Simulation summary

| crystal | symmetry | system | functional | remark | result | observed |
|---|---|---|---|---|---|---|
| LiTaO2 | #166 | - | r²SCAN+rVV10 | - | contrast of the reflectance between polarisations at 633 nm 76 points | - |
| Pb6TiO8 | #14 | - | SCAN | - | density 8.29 g/cm³ | - |
| RbCuS2 | #63 | - | r2SCAN meta-GGA | - | volume 30.8 Å³ per atom | - |
| MgTa2O6 | P42/mnm | - | r2SCAN meta-GGA | - | volume 11.4 Å³ per atom | volume = 11.38 Å³/atom (diffraction) |
| CuAu2TaTe4 | #112 | - | r2SCAN meta-GGA | - | energy of formation -0.28 eV per atom | - |
| ScTa3O6 | #193 | temperature: 300 | Boltzmann equation in PET-MAD, on a structure that the potential relaxed and DFT didn't | - | mean lattice thermal conductivity at 300 K by the Boltzmann equation in a learned potential 37.81 W/(m K); lattice thermal conductivity in its best direction at 300 K by the Boltzmann equation in a learned potential 52.17 W/(m K); lattice thermal conductivity in its worst direction at 300 K by the Boltzmann equation in a learned potential 9.10 W/(m K); ratio of the best direction's lattice thermal conductivity to the worst's at 300 K by the Boltzmann equation in a learned potential 5.73; mean lattice thermal conductivity with one isotope of each element at 300 K by the Boltzmann equation in a learned potential 38.65 W/(m K); mean width of the phonons, as a share of their frequency, at 300 K by the Boltzmann equation in a learned potential 0.66 % | - |
| TiSi39C40 | Pm | gap: HSE06, wavelength: 589, thickness: 500 | r²SCAN with independent particles and HSE06's gap, at long wavelengths | - | long-wave refractive index by independent particles 2.55; long-wave birefringence by independent particles 0.041 | - |
| VNiGa | #216 | element: Ni | r²SCAN, harmonic | - | lowest optical phonon at Γ (negative if imaginary) by r2SCAN 244 cm⁻¹; highest phonon at Γ without the LO shift by r2SCAN 288 cm⁻¹; lowest phonon among the waves that double the cell (negative if imaginary) by r2SCAN 134 cm⁻¹; most imaginary phonon (negative, or 0 if there is none) by r2SCAN 0 cm⁻¹; top of the phonon spectrum by r2SCAN 329 cm⁻¹; mean phonon frequency by r2SCAN 222 cm⁻¹ | - |
| Nb3W | #51 | - | Eliashberg theory (on r²SCAN's linear response, with PBEsol's spin-orbit correction) | - | coherence length without defects in r2SCAN, with any correction for spin-orbit coupling 64 nm; product of λ and the phonons' mean square energy in r2SCAN, with any correction for spin-orbit coupling 277 meV²; logarithmic mean energy of the phonons that couple in r2SCAN, with any correction for spin-orbit coupling 14.0 meV | - |
| (110)-oriented ZnNiMnF6 surface | #102 | - | r²SCAN+U | - | surface energy 0.62 J/m² | - |
| InGa12AlN14 | #146 | - | AMSET (r²SCAN's bands fitted to HSE06's, with spin-orbit coupling) | - | mobility of holes at 300 K by AMSET 115 cm²/(V s); Seebeck coefficient with 10¹⁹ holes per cm³ at 300 K by AMSET 416 μV/K; mobility of holes at 300 K by AMSET along the second-best axis 122 cm²/(V s); rate at which polar phonons scatter holes in the pure crystal at 300 K 10.8 per ps; share of polar phonons in the pure crystal's scattering of holes at 300 K 69 %; ratio of the best axis's peak power factor with holes at 300 K by AMSET to the worst axis's at that doping 1.0 | - |
| SrMg(TeO3)2 | #14 | - | DD-RSH-CAM with spin-orbit coupling | - | theoretical band gap 4.69 eV | - |
| Y2ThRu6 | #12 | - | r2SCAN meta-GGA | - | energy of formation -0.30 eV per atom | - |
| (130)-oriented PtSnO4 surface | #65 | - | r2SCAN meta-GGA | may be polar | surface energy 1.53 J/m² | - |
| La2MoO6 | #121 | - | r²SCANh | without LO-TO splitting | top optical phonon 974 cm⁻¹ | - |
| Mg2Ni9Ga8 | P6/mmm | - | r2SCAN meta-GGA | - | net moment 0.00 μB per atom | - |
| double perovskite Ca2FeOsO6 | #14 | - | r²SCAN+U | - | theoretical Kane energy of the transition across the least direct gap 0.00 eV; theoretical height of the onset of absorption above the band gap 0.53 eV; birefringence at 589 nm 0.185; refractive index at 589 nm 2.55 | - |
| ScTi2N3 | #71 | - | r2SCAN meta-GGA | - | net moment 0.00 μB per atom | - |
| Mn3TaO8 | C2/m | - | HSE06 hybrid DFT | - | theoretical band gap 0.97 eV | - |
| CuFeSe2 | I-42d | - | r2SCAN meta-GGA | - | energy of formation -0.36 eV per atom | - |
| NaY2Hf4C2N5 | #166 | temperature: 300 | Boltzmann equation in the hybrid HSE06 | - | mean lattice thermal conductivity at 300 K by the Boltzmann equation in HSE06 14.72 W/(m K); lattice thermal conductivity in HSE06 at 300 K in the worst direction 3.38 W/(m K); ratio of the lattice thermal conductivity in HSE06 at 300 K in the best direction to that in the worst 6; mean width of the phonons, as a share of their frequency, in HSE06 at 300 K 1.0 %; share of the lattice thermal conductivity that is tunnelling between modes at 300 K by the Boltzmann equation in HSE06 1.81 % | - |
| K5Ni2O4F | #129 | - | r²SCAN+U | - | energy of formation -1.56 eV per atom | - |
| BiScGe2Te6 | #146 | - | r²SCAN+rVV10 | - | density 5.94 g/cm³; energy above competing phases -16 meV/atom; cohesive energy 3.47 eV/atom | - |
| KCuO2 | Pmmm | (010) surface | r²SCAN+U | may be polar | surface energy 1.20 J/m² | - |
| BiVO4 | #160 | - | r²SCAN, static, by perturbation theory | - | powder-averaged static d 6.16 pm/V; largest static d for like polarisations 8.00 pm/V | - |
| Y5GeS4 | I4/m | - | DFT (PBEsol) | - | net moment 0.00 μB per atom | - |
| TbNi4Au | #216 | - | r2SCAN meta-GGA | - | width of the hyperbolic range of photon energy 0.00 eV; chroma C* 8; lightness L* 84; redness a* -2; yellowness b* 7; least plasma energy over polarisations 3.24 eV | - |
| BaMnAsF | #129 | - | r2SCAN meta-GGA | - | net moment 0.00 μB per atom | - |
| Na4GaAlTa2O10 | Pmc21 | - | r2SCAN meta-GGA | - | density 5.40 g/cm³; energy above competing phases 23 meV/atom; cohesive energy 5.73 eV/atom | - |
| MgAlPS | R3m | temperature: 300 | r2SCAN meta-GGA | - | lattice thermal conductivity in its best direction at 300 K by the Boltzmann equation in r2SCAN 45.81 W/(m K); mean lattice thermal conductivity with one isotope of each element at 300 K by the Boltzmann equation in r2SCAN 42.90 W/(m K); share of the heat-carrying phonons' scattering that is by four-phonon collisions at 300 K by the Boltzmann equation in r2SCAN 9.8 %; free path beyond which half of the heat is carried at 300 K by the Boltzmann equation in r2SCAN 86.1 nm; lattice thermal conductivity along a at 300 K by the Boltzmann equation in r2SCAN 45.81 W/(m K); lattice thermal conductivity along b at 300 K by the Boltzmann equation in r2SCAN 45.81 W/(m K) | - |
| CdIn3AsSe4 | C2221 | - | r²SCAN+rVV10 | - | lowest optical vibration at Γ 35 cm⁻¹; highest vibration at Γ, with the longitudinal shift 248 cm⁻¹; largest principal static permittivity 11.4 | - |
| CuHg2AlTe4 | I-42m | temperature: 600, bands: hse06, carriers: electrons, doping: 19 | AMSET without the carriers' screening of phonons (r²SCAN's bands fitted to HSE06's, with spin-orbit coupling) | - | Seebeck coefficient with 10¹⁹ electrons per cm³ at 600 K by AMSET -112 μV/K; peak power factor with electrons at 600 K by AMSET 4.6 μW/(cm K²); peak power factor with electrons at 600 K by AMSET along the best axis 5.0 μW/(cm K²); ratio of the best axis's peak power factor with electrons at 600 K by AMSET to the worst axis's at that doping 1.3; peak figure of merit with electrons at 600 K for an assumed lattice 0.23 | - |